Simulation summary

Task: estimate the PBEsol result for the (110) surface of Mg2SnZnO4 (space group I4mm) (6.5 Å film).
Answer: IP 4.5 eV

Q: What does LDA give for a sheet of In4TeSeS2 (space group Cm) (1 layer) (remark: doubtful)?
A: The IP is 5.7 eV.

Task: estimate the WC result for β-BeO(100) surface (11.5 Å thin film).
Answer: IP 6.7 eV

Task: estimate the HSE06@PBE result for the (110) surface of AlN (space group F-43m) (9.3 Å film).
Answer: IP 6.6 eV
When AlN (P63mc) is measured, the ionisation energy is 9.5 eV (air-exposed epitaxial film, unchanged after sputter and anneal, synchrotron ARUPS).

Task: estimate the PBEsol result for tetragonal perovskite SrHfO3(100) surface (11.4 Å thin film).
Answer: IP 6.1 eV

Q: What does HSE06@PBE give for a sheet of Janus SnSSe (space group P3m1, #156) (1 monolayer) (remark: doubtful)?
A: The IP is 6.4 eV.

Task: estimate the PBE result for BeCd2SSe2(010) surface (space group Imm2, #44) (12.3 Å thin film).
Answer: IP 5.4 eV

Task: estimate the PBE result for CdSnMoO6(11-20) surface (space group P312, #149) (10.7 Å thin film).
Answer: IP 7.4 eV

Q: What does PBE give for a neutral Se vacancy (site 3 of 3) in a sheet of SnPt2S3Se3 (27-atom cell) (remark: doubtful)?
A: The IP is 5.3 eV.

Q: What does r2SCAN+rVV10 give for a sheet of 4H-SnS2 (3L)?
A: The IP is 7.0 eV.
Experiment gives SnS2 (P-3m1) an ionisation energy of 6.44 eV (single crystal, 300 K, slight surface contamination, possible band bending, XPS).

Q: What does r2SCAN+D3(BJ) give for NaAuSe(11-20) surface (space group P63/mmc, #194) (4.4 Å thin film)?
A: The IP is 4.0 eV.

Task: estimate the PBE result for a (11-20) film of BiSb (about 9 Å thick, with As for the outermost Sb).
Answer: IP 4.5 eV

Q: What does HSEsol give for a (010) film of YScInN3 (ca. 7 Å thick, in the ordered crystal's own setting)?
A: The IP is 4.6 eV.

Task: estimate the PBE result for a (001)-oriented surface of cerussite (PbCO3) (12.8 Å thin film).
Answer: IP 5.9 eV

Q: What does LDA give for a sheet of ScInSe3 (space group P3m1, #156) (1 monolayer) (remark: doubtful)?
A: The IP is 4.7 eV.

Q: What does HSE06 give for a (11-20) film of InAlN2 (film thickness ~8 Å, plane indexed on the ordered lattice, Y replacing the outermost In atoms)?
A: The IP is 4.3 eV.

Q: What does PBE give for CsRbClI(11-20) surface (space group R3m, #160) (10.2 Å thin film)?
A: The IP is 5.2 eV.

Task: estimate the PBEsol result for cuprite Cu2O(111) surface (4.9 Å thin film).
Answer: IP 5.2 eV
In the lab, it shows an ionisation energy of 5.62 eV (cuprite, simple cubic, (111) face, 300 K, photoemission with 6 eV laser light).

Q: What does r2SCAN+rVV10 give for zinc-blende SiGe(110) surface (space group F-43m, #216) (5.9 Å thick hydrogen-passivated film)?
A: The IP is 4.8 eV.

Task: estimate the SCAN result for a (111) film of Li2Te (around 11 angstroms thick, outermost lithium swapped out for indium).
Answer: IP 4.7 eV

Task: estimate the HSE06 result for ScAlN2(11-20) surface (space group R-3m, #166) (7.6 Å thin film).
Answer: IP 4.3 eV

Q: What does PBEsol+D3(BJ) give for Ga2NAs(100) surface (space group Pmn21, #31) (7.1 Å thin film)?
A: The IP is 5.3 eV.

Task: estimate the PBEsol result for AlGaN2(10-10) surface (space group R-3m, #166) (4.3 Å thin film).
Answer: IP 4.0 eV

Q: What does AM05 give for a sheet of InAlSeTe (remark: doubtful)?
A: The IP is 4.7 eV.